DFT-HSE06 gives the (010) surface of ScInS3 in Cm (7.6 Å film) an ionization potential of 7.05 eV.

HSE06@PBE predicts that the (11-20) surface plane of Ca2SbCl in P3m1, trigonal (9.2 Å slab) has an ionization potential of 4.37 eV.

WC gives the (11-20) surface plane of potassium sodium chloride K4NaCl5 in R-3m, rhombohedral (4.4 Å slab) an ionization potential of 5.80 eV.

DFT-PBEsol gives a neutral S-on-W antisite (next to 5 S and 1 Se) in a sheet of W2MoS5Se (27-atom cell) (remark: doubtful) an ionization potential of 5.25 eV.

PBE+rVV10L predicts that an atomically thin sheet of In2SeS in R3m, rhombohedral (3-layer-thick film) (remark: doubtful) has an ionization potential of 5.49 eV.

DFT-PBE gives a film, in (110) orientation, of mercury telluride HgTe (roughly 12 angstroms thick) an ionization potential of 4.79 eV.

DFT-PBE gives the (11-20) surface plane of Cd2Zn2SeTe3 in R3m, rhombohedral (8.9 Å slab) an ionization potential of 5.36 eV.

DFT-PBEsol gives the (001) surface of rock-salt BaO in Fm-3m (11.0 Å film) an ionization potential of 3.12 eV. When BaO (Fm-3m) is measured, the ionisation energy is 5 eV (photoemission threshold).

DFT-r2SCAN predicts that the (11-20) surface plane of SnGe4Si in P3m1, trigonal (slab thickness 6.1 Å, H-passivated) has an ionization potential of 4.81 eV.

DFT (LDA) predicts that the (010) surface plane of scandium aluminum nitride Sc3AlN4 in C2/m, monoclinic (4.6 Å slab) has an ionization potential of 3.89 eV.

PBE+D4 gives the (001) surface plane of anticotunnite Na2S (16.6 Å slab) an ionization potential of 3.92 eV.

DFT-PBE gives the (11-20) surface plane of lithium gallium sulfide LiGaS2 in R3m, rhombohedral (5.4 Å slab) an ionization potential of 6.08 eV.

DFT-PBEsol predicts that the (11-20) surface plane of cadmium zinc selenide CdZnSe2 in P3m1, trigonal (10.3 Å slab) has an ionization potential of 5.72 eV.

DFT-HSE06 gives the (010) surface plane of magnesium zinc oxide Mg2ZnO3 in Immm, orthorhombic (8.6 Å slab) an ionization potential of 5.94 eV.

PBE+D3(BJ) predicts that the (010) surface plane of MgSiSb2 in Pna2_1, orthorhombic (13.5 Å slab) has an ionization potential of 4.74 eV.

HSE06@PBE gives the (10-10) surface plane of 2H-SiC (slab thickness 13.4 Å, H-passivated) an ionization potential of 5.51 eV.

DFT-PBEsol gives the (001) surface plane of hafnium titanium oxide HfTiO4 in P2_1, monoclinic (10.2 Å slab) an ionization potential of 4.19 eV.

DFT-PBEsol gives the (110) surface plane of zinc-blende SiGe in F-43m, cubic (slab thickness 11.7 Å, H-passivated) an ionization potential of 4.44 eV.

HSE06@PBE predicts that a (110) film of CdTe (about 9 Å thick, with S for the outermost Te) has an ionization potential of 5.97 eV.

DFT-PBE gives the (10-10) surface plane of B4 ZnO (5.6 Å slab) an ionization potential of 5.80 eV. Experiment gives it an ionisation energy of 7.82 eV ((10-10) face).

DFT-HSE06 predicts that the (001) surface plane of diamond-cubic Ge (slab thickness 5.8 Å, H-passivated) has an ionization potential of 5.55 eV.

r2SCAN+rVV10 gives an atomically thin sheet of lead bromide PbBr2 in Pnma, orthorhombic (3-layer-thick film) an ionization potential of 7.13 eV.

PBE+D3(BJ) predicts that the (110) surface plane of barium strontium bismuth chloride BaSrBiCl in P4/mmm, tetragonal (6.6 Å slab) has an ionization potential of 3.30 eV.

HSE06@PBE predicts that the (11-20) surface plane of indium gallium aluminum arsenide InGaAlAs3 in P3m1, trigonal (4.1 Å slab) has an ionization potential of 5.75 eV.